Simulation summary

When Ta2Nb4CN2 [No. 5] is calculated with DFT (r2SCAN), the mass per unit volume is 10.50 g/cm3, the average nearest-neighbor distance is 2.165 angstrom, the lattice parameter a is 5.331 angstrom, the b-axis length is 9.253 angstrom, the lattice constant c is 4.960 angstrom and the conventional unit cell angle β is 90.09 °.

We ran DFT-LDA on the neutral H_i defect in akimotoite (MgSiO3) (40-atom supercell) and found that its largest host-atom relaxation distance is 0.559 angstrom.

When a MgCdZn2S4(11-20) slab [No. 160] (7.8 Å thick) is calculated with DFT (PBEsol), the surface energy σ is 0.4 J/m².

We ran r²SCAN+rVV10 on the neutral V_In defect (6-fold site) in InGaO3 [No. 8] (30-atom supercell) and found that its theoretical E_LUMO − E_HOMO is 0.672 eV.

When KNi2Se2 [I4/mmm] is calculated with DFT (r2SCAN), the volume is 20 Å3/atom. Experimentally, it has a volume of 20.49 Å³/atom (diffraction).

We ran PBE+D4 on a MgO(001) slab (12.8 Å thick) (remark: doubtful: it includes the strain energy of another functional's geometry) and found that its surface energy σ is 1.1 J/m². Experimentally, the (001) surface of MgO (Fm-3m) has a surface energy of 1.2 J/m² ((001) face, extrapolated to 0 K).

When S substituting for As (site 2 of 3) in In3Ga3PAs5 [Pmm2] (20% S) is calculated with DFT (r2SCAN), the lattice parameter a is 4.137 angstrom, the b-axis length is 12.65 angstrom, the lattice constant c is 5.798 angstrom, the mean dopant-site bond length (CN = 4) is 2.566 angstrom and the volume change per atom is 0.837 %.

When a TaIrSi(010) slab [No. 62] (7.6 Å thick) is calculated with DFT (PBEsol), the average nearest-neighbor distance is 2.456 angstrom, the vertical distance between the film's topmost and bottommost nuclei is 6.054 angstrom and the smallest interatomic separation is 2.334 angstrom.

We ran DFT (PBEsol) on an orthorhombic CrB(001) slab (21.7 Å thick) and found that its theoretical band gap is 0.0 eV. Experimentally, bulk CrB (orthorhombic, Bf type, Cmcm) has a band gap of 0 eV (metallic, no gap).

We ran DFT (PBEsol) on post-perovskite CaIrO3 and found that its DOS within ~0.4 eV of EF is 0.498 states/eV per atom.

When a neutral Ga vacancy (site 2 of 2) in Ga2AlInO6 [R3] (40-atom cell, from the pure elements) is calculated with MACE-MPA-0 (machine-learned potential), the formation enthalpy is 8.4 eV.

When ordered Mg0.25Zn0.75O [No. 8] is calculated with PBE+D3 (remark: doubtful: it includes the strain energy of another functional's geometry), the heat of formation is -1.8 eV/atom.

We ran DFT-LDA on the Sc_Cr defect in rutile CrO2 (1 out of 8) (remark: doubtful: it includes the strain energy of another functional's geometry) and found that its energy of substitution is -2.7 eV.

We ran DFT (r2SCAN) on an atomically thin sheet of rhombohedral BN (3 ML) (remark: doubtful) and found that its electron affinity (EA) is 1.3 eV. Experimentally, BN (cubic, F-43m) has an electron affinity of -0.3 eV.

When the Cd_In defect (next to 1 P and 3 Sb) in ordered InP0.5Sb0.5 [No. 160] (1 out of 14) is calculated with DFT (PBEsol), the DOS within ~0.4 eV of EF is 0.134 states/eV per atom.

When the C_N defect (1-fold site) in GaAlNAs [No. 156] (25% C substitution) is calculated with DFT-LDA, the DOS within ~0.4 eV of EF is 0.157 states/eV per atom.

We ran revPBE+D3(BJ) on a LuIn3(111) slab [No. 221] (7.8 Å thick) (remark: doubtful: it includes the strain energy of another functional's geometry) and found that its surface energy σ is 1.2 J/m².

We ran DFT (PBEsol) on an ilmenite-type KSbO3(11-20) slab (5.4 Å thick) and found that its ionization potential is 6.2 eV.

When a hexagonal ZnTe(10-10) slab [No. 186] (14.8 Å thick) is calculated with PBE+D4, the electron affinity (EA) is 3.4 eV. In the lab, ZnTe (F-43m) shows an electron affinity of 3.5 eV (approximate value).

When a Mg2SnSiN4(100) slab [No. 82] (4.7 Å thick) is calculated with DFT (PBE), the average nearest-neighbor distance is 1.904 angstrom, the vertical distance between the film's topmost and bottommost nuclei is 2.550 angstrom and the smallest interatomic separation is 1.751 angstrom.

When Ba2Ca2HfTi3O12 [No. 81] is calculated with DFT-LDA, the volume is 12 Å3/atom.

We ran RPBE on Te substituting for Cl (site 2 of 2) in Li4Cl3Br [Cmmm] (1 in 12) and found that its theoretical width of the largest electronic gap close to EF is 4.013 eV and its theoretical E_LUMO − E_HOMO is 0.268 eV.

We ran DFT (r2SCAN) on MnRuAs [No. 189] (remark: doubtful: it includes the strain energy of another functional's geometry) and found that its heat of formation is -0.4 eV/atom.

When SnGe [R-3m] is calculated with MACE-MPA-0 (machine-learned potential), the volume is 29 Å3/atom.

We ran SevenNet-l3i5 (machine-learned potential) on a 2H-Si0.5Ge0.5(11-20) slab (11.9 Å film with H-terminated surfaces) and found that its surface energy referenced to the bulk and molecular H2 is 0.263 J/m².

When InGaZnO4 [No. 160] is calculated with DFT (PBE), the lattice parameter a is 3.360 angstrom and the lattice constant c is 26.15 angstrom.

When the (010) surface of Ge3SSeTe [Cm] (4.0 Å film) is calculated with DFT-LDA, the electron affinity (EA) is 4.2 eV.

We ran DFT (PBEsol) on a thin (11-20)-oriented layer of TaC (thickness ~11 Å, Si replacing the outermost C atoms) and found that its DOS within ~0.2 eV of EF is 0.775 states/eV per atom.

When W4Re [C2/m] is calculated with DFT (PBE), the lattice parameter a is 13.06 angstrom, the b-axis length is 4.473 angstrom, the lattice constant c is 2.747 angstrom, the mass per unit volume is 19.26 g/cm3, the average nearest-neighbor distance is 2.730 angstrom and the conventional unit cell angle β is 98.03 °.

We ran DFT (PBEsol) on a CsKS(110) slab [No. 216] (8.2 Å thick) and found that its electron affinity (EA) is 1.6 eV.

We ran DFT (PBEsol) on a tetragonal AgInSe2(110) slab (8.8 Å thick) and found that its ionization potential is 5.6 eV.

We ran DFT (PBEsol) on the (100) surface of In2O3 [Pbcn] (11.9 Å film) and found that its ionization potential is 5.9 eV. In the lab, In2O3 (Ia-3) shows an ionisation energy of 8.15 eV.